| Compound | Symmetry | Case | Method | Remark | Calculated band gap E$_{g}$ [eV] | experimental value |
|---|---|---|---|---|---|---|
| SiF$_{4}$ | C2/c, monoclinic | - | B3LYP | - | 10.39 | - |
| C6H5PO3 | P21/m | at 1 GPa | HSE06+D3 | - | 3.48 | - |
| La$_{3}$TaS$_{7}$ | Cmcm, orthorhombic | - | mBEEF | - | 1.52 | - |
| NbSn$_{2}$Se$_{6}$ | C2/m, monoclinic | - | LAK | - | 0.00 | - |
| Sb$_{2}$Sc$_{2}$Se$_{3}$Te$_{3}$ | R3m, rhombohedral | - | MN15-L | - | 0.56 | - |
| MoWCoNi2Si4 | C2 | at 4 GPa | r²SCAN+SOC | - | 0.00 | - |
| In$_{4}$AlPAs$_{4}$ | Cm, monoclinic | - | PBE0@PBE | - | 1.45 | - |
| Co$_{2}$Sn$_{3}$ | R$\bar{3}$c, rhombohedral | - | r²SCAN | - | 0.00 | - |
| AgNCO | Cmcm, orthorhombic | under an applied pressure of 8 GPa | HSE06+D3 | - | 2.84 | AgNCO (Cmcm) at ambient pressure: optical gap 4.0 eV (optical) |
| Pt10GaPb | Pmmm | - | HISS | - | 0.00 | - |
| Hf5Al4 | P63/mcm | - | optB88-vdW | - | 0.00 | - |
| SnSbSe$_{2}$ | P2$_{1}$/m, monoclinic | - | GGA-PBEsol | - | 0.00 | - |
| HfSiO4 | Cmmm | - | DFT-LDA | - | 1.76 | HfSiO4 (amorphous): band gap 6.0 eV |
| SrCaCu$_{4}$O$_{4}$ | I$\bar{4}$m2, tetragonal | under +6.75% shear between [100] and [001] | B1WC | doubtful: the cells may differ in a second way, such as a distortion that only some of them made, so their differences needn't come from the stated change | 2.84 | - |
| Zr3Fe2Cu | Cmmm | -1% biaxial strain in the (001) plane | BEEF-vdW | - | 0.00 | - |
| CaAl$_{2}$O$_{4}$ | P2$_{1}$/m, monoclinic | - | HSE | - | 6.90 | - |
| Sc2YAlN4 | Cmm2 | - | HSE | - | 1.44 | - |
| Rh$_{2}$RuAl$_{4}$ | R3m, rhombohedral | +1% biaxial strain parallel to (0001) | HSE | - | 0.00 | - |
| Mo2Re2S7Se | P3m1 | at 1 GPa | HSE06+D3(BJ) | - | 0.00 | - |
| Fe$_{2}$Pd$_{3}$ | Cmcm, orthorhombic | ↑↑↓↓ spin order | HSE | - | 0.00 | - |
| Ag$_{8}$In$_{3}$Sn | R3m, rhombohedral | - | HSE | - | 0.00 | - |
| Ru$_{2}$Al$_{3}$ | I4/mmm, tetragonal | -0.5% biaxial strain parallel to (001) | OFR2 | - | 0.00 | - |
| Ta$_{5}$Sb | Cmmm, orthorhombic | - | HSE | - | 0.00 | - |
| Cu$_{4}$ZnCdGe$_{2}$S$_{2}$Se$_{6}$ | Cm, monoclinic | under an applied pressure of 1.5 GPa | CAM-B3LYP | - | 3.78 | - |
| RhCo$_{4}$Ga$_{5}$ | P4/mmm, tetragonal | +1% axial strain along [001] at fixed cross-section | HSE | - | 0.00 | - |
| C$_{8}$H$_{20}$AuF$_{6}$N$_{4}$P | C2/m, monoclinic | under an applied pressure of 1 GPa | TPSSh | - | 4.43 | - |
| PdAgZnAl | F$\bar{4}$3m, cubic | with the lattice vectors of PdAgZnIn | HSE | - | 0.00 | - |
| GaAlAsSb | P3m1, trigonal | - | r²SCAN | - | 0.00 | - |
| K$_{2}$PbMnV$_{2}$O$_{8}$ | P$\bar{3}$m1, trigonal | with the lattice vectors of K$_{2}$BaMnV$_{2}$O$_{8}$ | N12 | - | 1.69 | - |
| MgB$_{2}$GeO$_{6}$ | R$\bar{3}$, rhombohedral | - | DFT-LDA | - | 4.39 | - |
| SrCa$_{7}$Ni$_{4}$ | P1, triclinic | +4.5% biaxial strain parallel to (100) | HSE12s | - | 0.00 | - |
| NbCo$_{2}$Cu$_{3}$Al$_{2}$ | P3m1, trigonal | with the lattice vectors of NbIr$_{2}$Cu$_{3}$Al$_{2}$ | TM | - | 0.00 | - |